Calculated properties

Q: What does HSE06+D3 give for SnBi4S7 [P-3m1, trigonal]?
A: The volume is 24.5 Å³ per atom.

Q: What does r²SCAN+rVV10 give for BeSO4·4H2O [I-4c2]?
A: The volume is 9.3 Å³ per atom.
Experiment gives it a volume of 9.51 Å³/atom (diffraction).

Q: What does PBE0 give for BaHf(BO3)2 [R-3c]?
A: The volume is 13.1 Å³ per atom.
In experiments on BaHf(BO3)2 (R3c), the volume is 13.00 Å³/atom (295 K, diffraction).

Q: What does r²SCAN+rVV10 give for cristobalite-type boron arsenate?
A: The volume is 11.2 Å³ per atom.
Measurements on it find a volume of 11.26 Å³/atom (diffraction).

Q: What does HSE06+D3 give for RbPO3 (rubidium metaphosphate) [Pnma, orthorhombic]?
A: The volume is 17.1 Å³ per atom.
As measured, RbPO3 (P21/c) has a volume of 16.50 Å³/atom (diffraction).

Q: What does optB86b-vdW give for SiNCl [Pca21]?
A: The volume is 17.6 Å³ per atom.

Q: What does r²SCAN+rVV10 give for ZnGeTeO6 [P312, trigonal]?
A: The volume is 10.7 Å³ per atom.

Q: What does r²SCAN+rVV10 give for Bi3Ga4As [I-42m, tetragonal]?
A: The volume is 29.0 Å³ per atom.

Q: What does r2SCAN meta-GGA give for Y3As2Se [Immm, orthorhombic]?
A: The volume is 24.4 Å³ per atom.

Task: estimate the r²SCANh result for orthorhombic LaYO3 [Pnma].
Answer: volume 15.2 Å³ per atom

Task: estimate the HSE06 hybrid DFT result for Cu3NaO2 [Ibam, orthorhombic].
Answer: volume 13.1 Å³ per atom

Task: estimate the HSE06 hybrid DFT result for Nb2HfO7 [Pa-3, cubic].
Answer: volume 19.5 Å³ per atom